Calculated properties

We ran DFT-r2SCAN on SrInAlTe4 (space group P4/nbm) and found that its theoretical band gap is 1.15 eV.
When K2MgZrMo4O16 (space group C2/m) is calculated with DFT-HSE06, the theoretical band gap is 4.63 eV.
We ran r²SCANh on Tl2Te3O7 (space group P-1) and found that its theoretical band gap is 3.73 eV.
We ran an optimally tuned hybrid with spin-orbit coupling on Ba3Y4O9 (space group R32) and found that its theoretical band gap is 5.55 eV. When Ba3Y4O9 (R3) is measured, the band gap is 5.59 eV (powder, diffuse reflectance).
We ran DFT-HSE06 on ZrTiS6 (space group Pm) and found that its theoretical band gap is 1.48 eV.
When BaRhPb (space group Pnma) is calculated with r²SCAN+rVV10, the theoretical band gap is 0.00 eV.
When PbSb2Te4 (space group R-3m) is calculated with HSE06+D3, the theoretical band gap is 0.41 eV.
We ran DFT-HSE06 on RbAg2Sc3Te6 (space group C2/m) and found that its theoretical band gap is 1.08 eV.
When Y4TeS5 (space group C2/m) is calculated with TASK, the theoretical band gap is 1.35 eV.
When ZnBeO2 (space group Pna21) is calculated with DFT-HSE06, the theoretical band gap is 4.79 eV.
We ran DFT-HSE06 on Mg3CdSe4 (space group P-43m) and found that its theoretical band gap is 2.99 eV.
When Cs7O2I3 (space group Cmmm) is calculated with G0W0 with spin-orbit coupling, the theoretical band gap is 2.56 eV.
When MgAl2O4 spinel (space group Fd-3m) is calculated with DFT-HSE06, the theoretical band gap is 7.21 eV.
We ran HSE06 with spin-orbit coupling on alpha-SnSe (space group Pnma) and found that its theoretical band gap is 1.01 eV. In experiments on SnSe (Pnma), the band gap is 0.9 eV (Pnma, indirect).
We ran rev-vdW-DF2 on Ga2AlN3 (space group Cmc21) and found that its theoretical band gap is 2.58 eV. In the lab, Ga2AlN3 (alloy, P63mc) shows a band gap of 4.09 eV (film, photoluminescence peak).
We ran DFT-HSE06 on Ba2CeAg2S5 (space group C2/m) and found that its theoretical band gap is 1.42 eV.
We ran DFT-HSE06 on MgVO3 (space group Cmcm) and found that its theoretical band gap is 4.03 eV.
We ran r²SCAN+rVV10 on AgGa2AsSe2 (space group I-4m2) and found that its theoretical band gap is 0.34 eV.
We ran rev-vdW-DF2 on HgZrS2 (space group P-3m1) and found that its theoretical band gap is 0.00 eV.
When Na5GaGe2 (space group P21/m) is calculated with DD-RSH-CAM with spin-orbit coupling, the theoretical band gap is 0.45 eV.
We ran G0W0 with spin-orbit coupling on InGeSe3 (space group P-31m) and found that its theoretical band gap is 1.57 eV.
We ran DFT-HSE06 on ABW-type CsFeSiO4 and found that its theoretical band gap is 4.64 eV.
We ran DFT-HSE06 on tetragonal silicon(IV) sulfide and found that its theoretical band gap is 4.28 eV.
We ran DFT-HSE06 on scheelite-type CaZnF4 and found that its theoretical band gap is 7.84 eV.
When La2InO2 (space group I4/mmm) is calculated with DFT-HSE06, the theoretical band gap is 0.14 eV.
When CuGe12Si16P3 (space group P1) is calculated with an optimally tuned hybrid with spin-orbit coupling, the theoretical band gap is 0.48 eV.
When Sc2O2Se (space group P-3m1) is calculated with DFT-r2SCAN, the theoretical band gap is 1.42 eV.
We ran DFT-HSE06 on AgZn2AlTe4 (space group I-42m) and found that its theoretical band gap is 1.98 eV.
We ran DFT-HSE06 on Y2TeSe2 (space group Immm) and found that its theoretical band gap is 2.21 eV.
When Mg5Pd10Si16 (space group F-43m) is calculated with DFT-r2SCAN, the theoretical band gap is 0.00 eV.
When 2H delafossite AuAlO2 is calculated with DFT-r2SCAN, the theoretical band gap is 0.99 eV.
We ran DFT-HSE06 on Ba2CaUO6 (space group P21/c) and found that its theoretical band gap is 4.13 eV.